Computed values

* LaYF6 (P42/m): r²SCAN with spin–orbit coupling VB spin splitting 0.00 meV, valence-band spin-splitting constant 0.00 eV Å, spin-orbit-induced spin splitting in the conduction band 0.00 meV, spin-splitting strength α in the conduction band 0.00 eV Å
* tausonite (strontium titanium oxide): HSE06 calculated direct gap E_g^dir 3.71 eV, calculated E_g (with SOC) 3.32 eV; vs measured: smallest direct gap 3.85 eV (spectroscopic ellipsometry at room temperature), band gap 3.2 eV (bulk)